Within PBEsol+D3(BJ), CdMg7S6Se2 in P3m1 is found to have a calculated smallest direct gap of 2.267 eV.

OsO₄ in I4̄2m, No. 121 was studied in r2SCAN+D3(BJ) (remark: doubtful), where its hole mass (harmonic mean over directions) equals 4.597 m_e.

Within SCAN+rVV10, Po3AsP in P2/c (+1.5% biaxial strain in the (100) plane) is found to have a volume of 28.3 Å³/atom.

Within LDA, YSi₃ in Pm3̄m, No. 221 is found to have a volume of 16.8 Å³/atom.

Mn5CoNi in R3m (-1% biaxial strain in the (0001) plane) was studied in PET-OMAD-S (machine-learned potential), where its volume equals 10.1 Å³/atom.

Sr₂ZnH₆ in P3̄m1, No. 164 was studied in HSE06, where its calculated smallest direct gap equals 2.671 eV.

Within HSE06, CrV₂CN₂ in I4/mmm, No. 139 (in the CrNb₂CN₂ lattice) (remark: doubtful) is found to have a largest spin moment on one atom of 2.786 μB.

Within PET-MAD-S 1.6 (machine-learned potential), SrPb₄Se₄S in Immm, No. 71 (ε_biax = -3% in the (100) plane) is found to have a volume of 28.2 Å³/atom.

Ag2Al in Immm was studied in SevenNet-l3i5 (machine-learned potential), where its formation energy equals -0.09 eV/atom.

RbAuSe in Cmcm, No. 63 (ε_biax = +1% in the (001) plane) was studied in PBEsol (remark: without LO-TO splitting), where its highest zone-center phonon frequency equals 236 cm-1.

Rb3SF in Pm-3m was studied in PBEsol, where its volume equals 29.2 Å³/atom.

CoPSe in P2₁3, No. 198 (in the CoPS lattice) was studied in PBEsol, where its shear modulus (Hill average) equals 148.4 GPa, its Young's modulus (Hill average) equals 371.7 GPa, its elastic constant C11 equals 514.9 GPa, its elastic constant C12 equals 117.9 GPa and its elastic constant C44 equals 122.0 GPa.

Within HSE06, LaCo₂SiN in Cmcm, No. 63 is found to have a calculated band gap of 0.00 eV.

K₂AgAuS₂ in C2/m, No. 12 was studied in HSE06, where its volume equals 28.1 Å³/atom.

Within HSE06, Ca₃SiO in Imma, No. 74 (-1% uniaxial deformation along [100]) is found to have a volume of 20.8 Å³/atom. In experiments on unstrained Ca3SiO (Pnma), the volume is 20.98 Å³/atom (diffraction).

Au₂Ag₂Sn in C2/c, No. 15 was studied in PET-OMat-S (machine-learned potential), where its bulk modulus equals 84 GPa.

CH₃N₃O₂Se in P1̄, No. 2 (+1.6% equibiaxial strain in (010), other strain components zero) was studied in HISS (remark: doubtful), where its mean electron effective mass equals 3.37 m_e.

Li₂AgF₃ in P3̄m1, No. 164 (under an applied pressure of 1.5 GPa) was studied in r2SCANh, where its calculated smallest direct gap equals 3.862 eV and its median energy of the optical transitions equals 11.97 eV.

Within PBEsol, HfTa in Pm-3m (-2.25% biaxial strain in the (001) plane, other dimensions held) is found to have a lowest optical phonon at the zone centre (negative if imaginary) of 153.0 cm⁻¹.

HgWO₄ in Cmcm, No. 63 was studied in PET-OMAD-S (machine-learned potential), where its energy relative to the I41/a structure equals -11.81 meV/atom.

Within r2SCAN, TiNb₂Si₂C₅ in P3m1, No. 156 is found to have a formation energy of -0.11 eV/atom.

Ag₃VSe₄ in Ima2, No. 46 was studied in r2SCAN, where its calculated band gap equals 0.00 eV.

Rb₂SbSeCl₅ in I4mm, No. 107 was studied in r2SCAN, where its reflectance at 589 nm equals 10.12 %, its refractive index at 589 nm equals 1.929, its extinction coefficient at 589 nm equals 0.070, its refractive index at 193 nm equals 2.123 and its extinction coefficient at 193 nm equals 1.039.

Within HSE06, KNaLiCu₃P₂ in R3m, No. 160 is found to have a calculated smallest direct gap of 1.215 eV and a median energy of the optical transitions of 3.307 eV.